We ran BEEF-vdW on Hf4GaGe (I422) and found that its average volume per atom is 19.6 Å³/atom.
When AuSn2 (Fm-3m) is calculated with OFR2, the average volume per atom is 24.8 Å³/atom. In the lab, AuSn2 (Pbca) shows a volume of 23.88 Å³/atom (diffraction).
We ran PBEsol on L10-ordered IrMn and found that its average volume per atom is 12.6 Å³/atom. Experiment gives it a volume of 13.53 Å³/atom (diffraction).
We ran PBEsol on Ti2NbC (C2/m) and found that its formation energy per atom is -0.47 eV/atom.